First-principles data

Formula & Symmetry & Theory & Remark & Result & expt. \\
\hline
MgNi3C & Pm-3m & HSE06+D3 & - & lattice parameter a 3.730 angstrom & a = 3.806 Å (cubic antiperovskite, powder) \\
γ-CuBr & F-43m & vdW-DF-cx & - & computed lowest direct bandgap 0.46 eV & band gap 3.0 eV (approximate) \\
rhombohedral PbCs$_4$Br$_6$ & - & HSE06+D3 & the highest of several in any direction & longitudinal optical phonon frequency at the Γ point 133 1/cm & - \\
NaInTe$_2$O$_6$ & Pbca & vdW-DF2 & - & ΔH$_f$ -1.47 eV per atom & - \\
BeAl2O4 & Pnma & PBEsol & - & static k value 9.1 & static permittivity 8.93 (chrysoberyl) \\
monoclinic Mo$_3$Al$_2$O$_{12}$ & - & B3LYP & - & ΔH$_f$ -2.55 eV per atom & - \\
SnTl$_2$S$_3$ & C2/m & r²SCANh & - & computed lowest direct bandgap 1.73 eV & band gap 1.44 eV (monoclinic) \\
Li$_2$GeO$_3$ & Cmc2$_1$ & PBEsol & the highest of several in any direction & longitudinal optical phonon frequency at the Γ point 875 1/cm & - \\
rutile MgF$_2$ & P4$_2$/mnm & PET-OMAD, Reuss's bound at 300 K, on a structure that the potential relaxed and DFT didn't & - & compression modulus 90 GPa & bulk modulus 99.6 GPa (rutile, isothermal, converted from adiabatic, ultrasonic) \\
fluorite CdF$_2$ & - & MS2 & - & computed VBM–CBM gap 3.32 eV & band gap 8.0 eV (cubic fluorite) \\
MAX-phase GaTi$_2$N & - & PBE0 & - & compression modulus 182 GPa & bulk modulus 189 GPa (powder, synchrotron XRD in a diamond anvil cell to 50 GPa) \\
PdCs$_2$Se$_8$ & I4$_1$/acd & optB86b-vdW & - & ΔH$_f$ -0.50 eV per atom & - \\